DFT results

Task: estimate the DFT (LDA) result for AsIn$_{3}$PSb (Imm2, orthorhombic) (remark: doubtful).
Answer: θ$_{D}$ from the mean sound velocity 231.0 K

Q: What does hybrid DFT (HSE06) give for CuP$_{2}$ (P2$_{1}$/c, monoclinic) (ε$_{biax}$ = +1% in the (010) plane)?
A: The theoretical E$_{g}$^dir is 1.595 eV.

Task: estimate the DFT (LDA) result for AgCr$_{2}$CuSe$_{4}$ (Cm, monoclinic) (ε$_{biax}$ = +3% in the (001) plane).
Answer: largest Se–ligand distance in the first coordination shell 2.660 angstrom and out-of-plane strain ε$_{⊥}$ for the (001) orientation -3.546 %

Q: What does SCAN give for AlGaInN$_{3}$ (Cm, monoclinic)?
A: The m$_{e}$* is 0.18 m_0.

Q: What does MACE-MPA-0 (machine-learned potential) give for CrCsP$_{2}$Se$_{7}$ (C2, monoclinic) (+0.5% uniaxial deformation along [100])?
A: The cell volume per atom is 31.3 Å³/atom.

In experiments on CaTe (Fm-3m), the optical gap is 4.1 eV.
Task: estimate the HSE06@PBE result for rock-salt CaTe.
Answer: theoretical energy band gap 2.33 eV

Q: What does DFT (PBE) give for Al$_{2}$GaNP$_{2}$ (P3m1, trigonal)?
A: The Voigt–Reuss–Hill shear modulus is 51.06 GPa, the Young's modulus (Voigt–Reuss–Hill average) is 129.9 GPa, the c$_{11}$ is 158.4 GPa, the c$_{12}$ is 65.51 GPa, the c$_{13}$ is 46.59 GPa and the c$_{33}$ is 223.3 GPa.

Q: What does DFT (r2SCAN) give for O$_{4}$ScTa (Pnc2, orthorhombic) (-1.6% uniaxial deformation along [001])?
A: The theoretical E$_{g}$^dir is 4.139 eV.

Q: What does GLLB-SC give for CNa$_{2}$O$_{3}$ (C2/m, monoclinic) (remark: doubtful)?
A: The hole effective mass m$_{h}$* harmonically averaged over directions is 4.027 m_0.

Q: What does HSE06@PBE give for AlBP$_{2}$ (P$\bar{4}$m2, tetragonal) (shear strain of +4.5% between the [110] and [001] directions)?
A: The theoretical energy band gap is 1.18 eV.

Task: estimate the SCAN result for AuGaO$_{3}$ (C2/c, monoclinic) (keeping the AuAlO$_{3}$ lattice).
Answer: theoretical E$_{g}$^dir 2.022 eV

Task: estimate the HSE06+D3(BJ) result for Mg2CaHgO4 (R3m).
Answer: theoretical E$_{g}$^dir 2.592 eV

Task: estimate the DFT (PBEsol) result for Ca$_{2}$O$_{6}$RuTa (P4/mmm, tetragonal).
Answer: electronic DOS in a window of about ±0.2 eV centered on the Fermi energy 0.284 states/eV per atom, electron spin polarization in an energy window around E$_{F}$ -30.16 % and largest atomic spin magnetic moment 0.718 Bohr magnetons

Q: What does DFT (PBEsol) give for HfWTi3C5 (R3m) (-1.5% biaxial strain in the (0001) plane, other dimensions held)?
A: The theoretical energy band gap is 0.00 eV.

Task: estimate the DFT (r2SCAN) result for tetragonal NaGaTe₂ (I-42d).
Answer: hole effective mass m$_{h}$* harmonically averaged over directions 0.418 m_0

Task: estimate the RPBE result for B8 BeTe (remark: doubtful: it includes the strain energy of another functional's geometry).
Answer: energy relative to zinc blende 499.6 meV atom⁻¹

Q: What does DFT (PBEsol) give for C$_{4}$HfMoTi$_{2}$ (C2/m, monoclinic) (-1.2% uniaxial deformation along [010])?
A: The electronic DOS in a window of about ±0.2 eV centered on the Fermi energy is 0.329 states/eV per atom, the energy relative to the unstrained structure is 2.353 meV atom⁻¹ and the uniaxial stress (+ tensile, − compressive) is -5.786 GPa.

Q: What does DFT (PBE) give for F$_{6}$Rb$_{2}$Sn (P$\bar{3}$, trigonal) (shear strain of +3.6% between the [0001] and [1$\bar{1}$00] directions) (remark: doubtful)?
A: The hole effective mass m$_{h}$* harmonically averaged over directions is 8.551 m_0.

Task: estimate the rev-vdW-DF2 result for BInN$_{2}$ (P$\bar{6}$m2, hexagonal).
Answer: theoretical energy band gap 0.00 eV

Task: estimate the DFT (LDA) result for Ca$_{2}$O$_{6}$SnTi (P4/mmm, tetragonal).
Answer: bulk modulus 189 GPa

Q: What does MACE-MPA-0 (machine-learned potential) give for CrMoN (P4/nmm, tetragonal)?
A: The bulk modulus is 271 GPa.

In experiments on Ge3N4 (phase not stated), the density is 5.25 g/cm³ (300 K).
Q: What does DFT (PBEsol) give for Ge3N4 (I-43d)?
A: The D$_{calc}$ is 5.766 g cm⁻³, the average nearest-neighbor distance is 1.848 angstrom, the a-axis lattice constant is 6.808 angstrom and the shortest Ge–X distance (X any atom) is 1.848 angstrom.

Task: estimate the DFT (PBEsol) result for MgZnO2 (P-6m2).
Answer: m$_{e}$* 0.24 m_0

When SeZn (F-43m) is measured, the band gap is 2.7 eV (bulk).
Task: estimate the PBE+D3(BJ) result for SeZn (P6$_{4}$22, hexagonal).
Answer: theoretical E$_{g}$^dir 0.682 eV